Calculated properties

A15 trivanadium silicide was studied in r2SCAN+D4, where its isotropic shear modulus equals 88.3 GPa, its isotropic Young's modulus equals 232 GPa, its isotropic Poisson's ratio equals 0.315, its elastic constant C11 equals 343 GPa, its elastic constant C12 equals 143 GPa and its elastic constant C13 equals 143 GPa. As measured, V3Si (Pm-3n) has a Young's modulus of 213 GPa (ultrasonic), a Poisson's ratio of 0.298, a C11 of 287.3 GPa (A15, single crystal, 298 K) and a C12 of 151 GPa (A15, single crystal, 77 K).

Within revPBE+D3, full-Heusler Co$_2$FeGa is found to have a formation energy of -0.3 eV per atom. Experiment gives it a formation enthalpy of -103.2 kJ/mol (powder, 298 K, high-temperature direct synthesis calorimetry).